Simulation summary

* tetragonal Ta2FeB2 (P4/mbm): r²SCAN magnetic moment 0.00 μ_B/atom
* MnFe4Ga (P-3m1), (10-13) surface: r²SCAN surface energy 2.22 J/m^2
* tetragonal Fe13Co3 (P4/mmm): PBEsol+DMFT at 600 K with a fixed double counting proportion of states on the magnetic ions at the poorer edge of the DMFT band gap, defined as 0 if the gap is absent or set by a broad band 0.00 %, mean persistent Fe moment (DMFT) 1.95 μ_B
* trigonal Ti2SnO6 (P-31m): a photovoltaic cell's simulation (drift-diffusion, with HSE06's gap and AMSET on r2SCAN+U's bands) solar cell efficiency 0 %
* trigonal TiTaAlC (P-3m1): r²SCAN bulk modulus 176 GPa
* Cs2Te (Fm-3m): G₀W₀@HSE06 with spin-orbit coupling signed inversion gap at the G0W0 level (negative when bands are inverted) 3.95 eV, energy margin of the topological classification (G0W0) 3.95 eV
* cubic In3GaP4 (P-43m): HSE computed minimum direct band gap 1.64 eV, computed SOC-corrected band gap 1.61 eV [lab value: In0.75Ga0.25P (P63mc): band gap = 1.6 eV (nanostructure, 10 K, photoluminescence assigned to band-to-band emission)]
* hexagonal LiFeAlH6 (P63), species: H2, start: crystal: GGA-PBEsol H2 release energy 0.31 eV per molecule, mass loss as H2 in the first decomposition step 4.73 %
* monoclinic HfSnO4 (P2/c): HSE computed minimum direct band gap 5.25 eV, computed SOC-corrected band gap 5.21 eV
* monoclinic Ag2SiS3 (P21/c): r²SCAN high-frequency dielectric constant ε_∞ 5.81, min ω_opt(Γ) 27 cm^-1, ω_max(Γ) with LO–TO splitting 592 cm^-1
* Ti4Cr2Ge5 (Ibam): GGA-PBEsol theoretical density 6.92 g/cm3, ΔE vs. competing phases -4 meV/atom, total DOS at the Fermi energy 0.69 per eV per atom
* CuInTe2 (I-42d): r2SCAN+rVV10 bulk modulus 52 GPa [lab value: bulk modulus = 45.4 GPa]
* monoclinic Mg4HgO5 (C2/m): r²SCAN ΔE_f -2.33 eV/atom
* orthorhombic P2O3F4(111) surface (Pcca): r2SCAN+rVV10 surface energy 0.15 J/m^2
* Co2SiO4 (Fd-3m): HSE average volume per atom 9.6 A^3/atom [lab value: Co2SiO4 (Pnma): volume = 10.51 Å³/atom (55 K, diffraction)]
* elpasolite Cs2KInF6 (Fm-3m): r²SCAN theoretical density 4.47 g/cm3, ΔE vs. competing phases -39 meV/atom, atomisation energy per atom 4.01 eV/atom
* monoclinic AlV3O9 (C2/c): r2SCAN+U bulk modulus 49 GPa
* rhombohedral Sb2Te2S (R-3m): HSE computed minimum direct band gap 0.46 eV
* Cu3Au-type MnZn3(111) surface: r²SCAN vacuum work function 4.47 eV
* rhombohedral LiSnS2 (R-3m): r2SCAN+rVV10 theoretical density 4.12 g/cm3, ΔE vs. competing phases 86 meV/atom, atomisation energy per atom 3.66 eV/atom, total DOS at the Fermi energy 0.34 per eV per atom
* rhombohedral Cd4ZnSe5(11-23) surface (R3m): r2SCAN+rVV10 surface energy 0.55 J/m^2
* orthorhombic Ni2GeP(230) surface (Pbcm), spin polarisation off: r²SCAN vacuum work function 4.97 eV
* tetragonal Tm2In3 (P4/m): r2SCAN, at 300 K with vibrations r2SCAN volume at 300 K including vibrational effects 25.31 A^3/atom
* monoclinic Mg3Ni7As4(112) surface (C2/m), spin polarisation off: r²SCAN vacuum work function 4.54 eV